First-principles data

Q: What does HSE06@PBE give for cubic PbHfO3 in Pm-3m?
A: The computed smallest direct gap is 3.519 eV.
Experimentally, PbHfO3 (perovskite, Pbam) has a band gap of 3.4 eV (optical measurement).

Task: estimate the PBEsol result for Fe3Co2O5 in No. 166 (-1.5% [0001] uniaxial strain).
Answer: lattice constant a 3.079 Å, lattice constant c 34.21 Å, density 6.483 g/cm³, mean distance to the nearest neighbour 2.103 Å, shortest distance from Co to its first shell of neighbours 2.095 Å and longest distance from Co to its first shell of neighbours 2.111 Å

Q: What does PBE+D4 give for klockmannite CuSe (initially P63/mmc) (remark: doubtful: it includes the strain energy of another functional's geometry)?
A: The formation energy is -0.06 eV per atom.
Experimentally, CuSe (P63/mmc) has a formation enthalpy of -0.205 eV per atom (at 298 K, by calorimetry).

Task: estimate the PET-OMAD-S (machine-learned potential) result for TaCuS2 in No. 186 (+3% biaxial strain parallel to (0001)).
Answer: volume 16.4 Å³ per atom